Ti8Al7CuN16 (space group #2) by r²SCAN => calculated energy band gap 0.00 eV
Fe5Sr5O14 (space group #47) by r²SCAN => calculated energy band gap 0.00 eV
OsTb3Si3 (space group #12) by r²SCAN (remark: 4f levels left out) => calculated energy band gap 0.00 eV
Ba2Be2P3 (space group C2/m) by r2SCAN+rVV10 => calculated energy band gap 0.00 eV
CaSb4Te7 (space group #164) by r²SCAN => calculated energy band gap 0.60 eV
HgBi2Se4 (space group #12) by HSE06 => calculated energy band gap 1.23 eV
HfTe (space group #166) by r2SCAN+rVV10 => calculated energy band gap 0.00 eV
Bi8La10O27 (space group #1) by r²SCAN => calculated energy band gap 1.64 eV
Cu2GeSe2S (space group #44) by r²SCAN => calculated energy band gap 0.00 eV
ordered LiTe0.5S1.5 (space group #14) by DD-RSH-CAM with spin-orbit coupling => calculated energy band gap 1.83 eV; vs observed: optical gap = 1.95 eV (at an unstated temperature, from the optical absorption spectrum)
AlCdAgTe3 (space group #9) by DD-r2SCANH with spin-orbit coupling => calculated energy band gap 1.80 eV
SnCdCu2Te3Se (space group #8) by HSE06 => calculated energy band gap 0.65 eV
La2Sb3O9H3 (space group #62) by DD-RSH-CAM with spin-orbit coupling => calculated energy band gap 4.80 eV
orthorhombic inverse perovskite Ca3GeO (space group #62) by HSE06 => calculated energy band gap 0.68 eV; vs observed: Ca3GeO (Imma): band gap = 0.8 eV (powder, diffuse reflectance)
pyrochlore-type TcPbO3 by r²SCAN => calculated energy band gap 0.00 eV
GaCuLi (space group #194) by r²SCAN => calculated energy band gap 0.00 eV
RuHg7Cs8H8F48 (space group #1) by HSE06 => calculated energy band gap 0.27 eV
ordered As2Te1.5Se1.5 (space group #8) by optB86b-vdW => calculated energy band gap 0.21 eV; vs observed: As2Te1.5Se1.5 (alloy, amorphous): optical gap = 0.94 eV (optical absorption edge)
CaLaGa3OS6 (space group Cmm2) by HSE06 => calculated energy band gap 3.63 eV
RuSn7O16 (space group #148) by r2SCANh => calculated energy band gap 1.83 eV
Co2AsTe2 (space group #194) by r2SCAN+rVV10 => calculated energy band gap 0.00 eV
Ga3WN20O56 (space group #1) by HSE06 => calculated energy band gap 1.79 eV
Zn4KP3 (space group #166) by HSE06 => calculated energy band gap 1.21 eV
Al8Ni4Li (space group #139) by r2SCAN+rVV10 => calculated energy band gap 0.00 eV
double perovskite CdSr2TeO6 by HSE06 => calculated energy band gap 3.53 eV; vs observed: band gap = 3.8 eV (powder, diffuse reflectance)
IrAsSe (space group #198) by QSGW => calculated energy band gap 2.24 eV
NbHfSrNaO6 (space group #216) by DD-RSH-CAM with spin-orbit coupling => calculated energy band gap 5.13 eV
Cd4CsAs3 (space group #123) by HSE06 => calculated energy band gap 0.83 eV
AlPrGe2 (space group #164) by r²SCAN (remark: 4f levels left out) => calculated energy band gap 0.00 eV
Pt3Pd2La (space group #191) by LDA => calculated energy band gap 0.00 eV
delafossite CuSmO2 by r²SCAN (remark: 4f levels left out) => calculated energy band gap 2.79 eV
SrBe3O4 (space group P-62c) by HSE06 => calculated energy band gap 5.73 eV